Computed values

compound  space group  case  experimental value  functional  remark  total magnetic moment per atom [μB/atom]
CoMn2Cr  Fm-3m  -  -  vdW-DF-C09  doubtful  1.23
manganese silicon telluride  P-31c  -  -  DFT (PBEsol)  not the ground state  1.15
Ni6MnCo2  C2/m  -  -  MS-B86bl  -  1.23
Ti2Co4CuAg  P4/mmm  at 10 GPa  -  DFT (PBEsol)  -  0.19
NiFe  R-3m  -  Fe0.5Ni0.5 (alloy, Fm-3m): saturation moment per atom = 1.69 μB (experimental value quoted from Swartzendruber et al.)  DFT (PBEsol)  -  1.53
Fe7Pt  I4/mmm  -  -  DFT (PBEsol)  -  2.29
RuCo4NiAl2  R-3m  -  -  DFT (r2SCAN)  -  1.00
AlCoU  P-62m  -  -  PBEsol+SOC  -  0.29
alpha-O  C2/m  -  -  mBJ  -  1.00
InRh2Pu2  P4/mbm  +2.4% strain applied along the [100] axis  -  PBEsol+SOC  -  1.74
Al3MnY3SiGe  P-6  FM state  -  hybrid DFT (HSE06)  -  0.34
Mn2NbZrGe2  P4mm  cell parameters taken from ZrNbV2Ge2  -  DFT (r2SCAN)  -  0.84
CoNiCu3  Imm2  at 20 GPa  -  DFT (r2SCAN)  -  0.42
WV2TaTe8  Imm2  -  -  rVV10  -  0.15
TiRb2H5  P4/mmm  -  -  DFT (PBEsol)  -  0.12
VZr2S4Se2  P3m1  -  -  HSE06+D3(BJ)  -  0.11